Computed values

Task: estimate the MACE-MPA-0 (machine-learned potential) result for TiTaCo2Si2 (Amm2) (remark: doubtful: it relaxed to a cell whose proportions differ from the given one's by over 8%).
Answer: lowest optical phonon at the zone centre (negative if imaginary) 58.14 cm⁻¹

Q: What does r2SCAN give for orthorhombic InSc2N3 (Immm) (-1.6% biaxial strain parallel to (010))?
A: The volume is 11.7 Å³/atom.

Task: estimate the HSE06+BSE result for monoclinic KRbSb2F8 (C2).
Answer: binding energy of the lowest direct exciton 1.719 eV, energy of the lowest bright exciton 4.060 eV and refractive index at 589 nm with excitons 1.690

Q: What does vdW-DF3-opt2 give for NbTiN (P4/nmm)?
A: The formation energy is -1.00 eV/atom.

Task: estimate the WC result for Ni2AuCu (Cmmm) (remark: without LO-TO splitting).
Answer: highest zone-center phonon frequency 277 cm-1

Q: What does PBEsol give for Li2GaBSe4 (I-4)?
A: The lowest optical phonon at the zone centre (negative if imaginary) is 72.02 cm⁻¹, the mean electronic relative permittivity is 6.234, the long-wavelength refractive index (mean over directions) is 2.497 and the birefringence (extraordinary less ordinary index) is 0.078.

Q: What does HSE06 give for tetragonal Al2BP3 (I-4m2)?
A: The calculated smallest direct gap is 1.902 eV.

Q: What does OFR2 give for orthorhombic Ni4ZrHfB4 (Cmmm) (remark: doubtful: it includes the strain energy of another functional's geometry)?
A: The energy of mixing from HfNi2B2 and ZrNi2B2 in the I4/mmm structure is 0.675 meV/atom.

Q: What does optB88-vdW give for Ti3WCN3 (P4/mmm)?
A: The density of states within about 0.2 eV of the Fermi level is 0.457 states/eV per atom.

Q: What does rVV10 give for Zr3S3SeTe2 (Cm) (+3% biaxial strain in the (001) plane)?
A: The lowest optical phonon at the zone centre (negative if imaginary) is 33.32 cm⁻¹.

Q: What does PBEsol give for monoclinic TiHfGe2Si2 (C2)?
A: The longitudinal speed of sound in a polycrystal is 5.950 km/s, the transverse speed of sound in a polycrystal is 3.611 km/s and the elastic Debye temperature is 475.5 K.

Q: What does N12 give for HfPdZn2 (P4/mmm)?
A: The calculated band gap is 0.00 eV.

Q: What does r2SCAN+rVV10 give for trigonal Ga2Ta3HfN2 (P3m1)?
A: The density of states within about 0.2 eV of the Fermi level is 0.346 states/eV per atom.

Task: estimate the PBEsol result for tetragonal NbNaRb2Se4 (I-42m).
Answer: calculated smallest direct gap 1.590 eV

Task: estimate the PBE0 result for monoclinic Zn4BeSe2Te3 (Cm) (remark: without LO-TO splitting).
Answer: highest zone-center phonon frequency 480 cm-1

Task: estimate the MACE-MPA-0 (machine-learned potential) result for tetragonal ordered Ni2Ge0.5Si0.5 (P4/mmm) (remark: doubtful: it relaxed to a cell whose proportions differ from the given one's by over 8%; without LO-TO splitting).
Answer: highest zone-center phonon frequency 359 cm-1

Measurements on unstrained CuInS2 (I-42d) find a highest zone-centre phonon of 328 cm⁻¹ (infrared spectroscopy).
Q: What does r2SCAN give for chalcopyrite copper indium sulfide (+1.5% biaxial strain parallel to (001)) (remark: without LO-TO splitting)?
A: The highest zone-center phonon frequency is 313 cm-1.

Q: What does PBEsol give for MgZn2S3 (Imm2)?
A: The lowest optical phonon at the zone centre (negative if imaginary) is 84.94 cm⁻¹, the mean lattice thermal conductivity at 300 K is 16.51 W/(m K) and the mean lattice thermal conductivity at 300 K with a single isotope of each element is 17.07 W/(m K).

Task: estimate the HSE06 result for monoclinic KRbS5 (Cm).
Answer: calculated band gap 2.60 eV

Task: estimate the HISS result for tetragonal WRuO4 (I41md).
Answer: volume 10.8 Å³/atom

Q: What does LDA give for monoclinic CdK2Cl4 (C2/m) (remark: doubtful: it relaxed to a cell whose proportions differ from the given one's by over 8%)?
A: The formation energy is -1.80 eV/atom.

Task: estimate the AM05 result for monoclinic PdCu5Ir4 (P2/m).
Answer: density of states within about 0.4 eV of the Fermi level 0.706 states/eV per atom

Q: What does GW (G0W0@HSE06) give for InSb3SSe5 (Cm)?
A: The calculated band gap is 0.95 eV.

Task: estimate the HSE12s+SOC result for tetragonal Al3CuRu2W2 (P4mm).
Answer: volume 14.5 Å³/atom